DFT results

Task: estimate the r2SCAN+rVV10 result for Ti6IrGa2 (P-62m).
Answer: theoretical Eg 0.00 eV

Task: estimate the DFT-PBEsol result for CaCd₂O₃ (Cmmm).
Answer: theoretical Eg 0.00 eV

Q: What does DFT-PBEsol give for GaSbO₄ (C2/m)?
A: The theoretical Eg is 1.30 eV.

Q: What does HSE06+D3 give for AsS (C2/c)?
A: The theoretical Eg is 2.64 eV.
In the lab, AsS (α-realgar, P21/c) shows a band gap of 2.4 eV.

Task: estimate the GW (G0W0 from HSE06) result for MgZn2HgTe4 (I-4).
Answer: theoretical Eg 2.14 eV

Task: estimate the DFT-HSE06 result for Rh₂Ir₄In₇Sn (Pm).
Answer: theoretical Eg 0.00 eV

Q: What does B1WC give for PbHfS3 (R3c) (-0.8% biaxial strain in the (0001) plane)?
A: The theoretical Eg is 1.93 eV.

Task: estimate the rev-vdW-DF2 result for Hg₃Bi₂S₂Cl₈ (C2/m).
Answer: theoretical Eg 2.85 eV
When it is measured, the band gap is 3.26 eV (optical measurement).

Task: estimate the r2SCAN-L result for C₈H₂₀AuF₆N₄P (C2/m) (at 3 GPa).
Answer: theoretical Eg 3.49 eV

Q: What does DFT (LDA) give for KNp₂S₆ (Immm)?
A: The theoretical Eg is 0.00 eV.

Q: What does DFT-HSE06 give for Rb₂TaNbO₆ (Imm2) (+2.25% shear strain between [010] and [100])?
A: The theoretical Eg is 3.85 eV.

Q: What does evGW0@r2SCAN give for NaLiWO4 (I-4) (on the lattice of NaLiCrO4)?
A: The theoretical Eg is 8.00 eV.

Task: estimate the HISS result for LiNbIrAl (P4̄2m) (remark: doubtful).
Answer: theoretical Eg 0.28 eV

Q: What does SCAN give for In₆P₄AsSb (P3m1) (at 1.5 GPa)?
A: The theoretical Eg is 0.00 eV.

Task: estimate the DFT-PBEsol result for ZnGaNO (Pca2₁) (-1.5% uniaxial strain along [100]).
Answer: theoretical Eg 1.22 eV

Task: estimate the DFT-HSE06 result for La₃RhPd₂Ga₃ (P6̄2m).
Answer: theoretical Eg 0.00 eV